| Compound | Space group | expt. | Theory | Volume per atom [Å³ per atom] |
|---|---|---|---|---|
| monoclinic Fe3O4 (ferrosoferric oxide) | Pm | Fe3O4 (Fd-3m): volume = 10.53 Å³/atom (10 K, diffraction) | r²SCAN+U | 11.0 |
| monoclinic NaMn3O6 | P21/m | - | r²SCAN+U | 11.7 |
| monoclinic CsAg2AuTe2 | C2/m | - | r2SCAN | 34.3 |
| tetragonal PbThO3 | P4/nmm | - | r2SCAN | 17.3 |
| monoclinic RbTlAu2I4 | P2/m | - | r²SCAN+rVV10 | 38.4 |
| hexagonal BaHgPb | P63mc | - | r2SCAN | 34.2 |
| trigonal CaMg2Bi2 | P-3m1 | volume = 29.57 Å³/atom (173 K, diffraction) | r²SCAN+rVV10 | 29.7 |
| Zr5Ir8Pt2Cu5 | P4/m | - | r2SCAN | 15.1 |
| orthorhombic HfONH | Pnma | - | r²SCANh | 9.3 |
| Rb2S | Pnma | Rb2S (Fm-3m): volume = 37.31 Å³/atom (diffraction) | r²SCAN+rVV10 | 34.1 |
| hexagonal MnCoGe | P63mc | - | r2SCAN | 12.8 |
| orthorhombic NaZnSiO3(OH) | P212121 | - | r²SCAN+rVV10 | 11.8 |